formula & symmetry & system & observed & theory & computed smallest direct gap [eV] \\
\hline
orthorhombic Pb$_2$CdSeTe$_2$(010) surface & Imm2, #44 & 9.3 Å thick film & - & DFT-HSE06 & 0.928 \\
tetragonal Cs$_3$H$_2$F(100) surface & I4/mmm, #139 & 4.3 Å thick film & - & HSEsol & 3.332 \\
orthorhombic Cd$_3$Zn$_2$Se$_2$Te$_3$(100) surface & Imm2, #44 & 4.3 Å thick film & - & optB88-vdW & 1.690 \\
Sr2YSbO6 & P21/c & (010) surface, 5.9 Å film & - & DFT-PBEsol & 2.373 \\
monoclinic RuPS(001) surface & P2$_1$/c, #14 & 10.8 Å thick film & - & HISS & 1.225 \\
SiSbTe3 & R-3 & - & band gap = 0.6 eV (powder, optical absorption edge) & rVV10 & 0.263 \\
monoclinic La$_2$GaN$_3$(001) surface & C2/c, #15 & 11.9 Å thick film & - & MS-B86bl & 1.899 \\
alpha-BaCu$_2$S$_2$ & - & - & band gap = 2.3 eV (α) & DFT-HSE06 & 2.123 \\